Calculated properties

compound  space group  case  method  volume [Å³ per atom]  measured
ordered Sn$_{0.5}$Ge$_{0.5}$  R$\bar{3}$m, no. 166  -2% biaxial strain in the (0001) plane  GFN1-xTB (tight binding)  28.0  -
ZrHf$_{3}$CN$_{3}$  Pm$\bar{3}$m, no. 221  +0.8% biaxial strain in the (110) plane  PET-OMat-S (machine-learned potential)  12.1  -
Cs2Na3LiSbAs  Pm  -  PBEsol+D3  32.4  -
In5Ge  P2/m  -  hybrid DFT (HSE06)  25.5  -
GaAl2SbAs2  Imm2  -  PET-OMAD-S (machine-learned potential)  24.7  -
chalcopyrite copper indium disulfide  -  +3% biaxial strain in the (001) plane  PET-MAD-S 1.6 (machine-learned potential)  21.5  unstrained CuInS2 (I-42d): volume 21.04 Å³/atom (diffraction)
Ca$_{2}$LiNSe  P4/mmm, no. 123  -  PET-MAD-S 1.6+D3(BJ) (machine-learned potential)  18.1  -
ordered Hg$_{0.5}$Cd$_{0.5}$Se  Pmc2$_{1}$, no. 26  -  DFT (r2SCAN)  29.2  -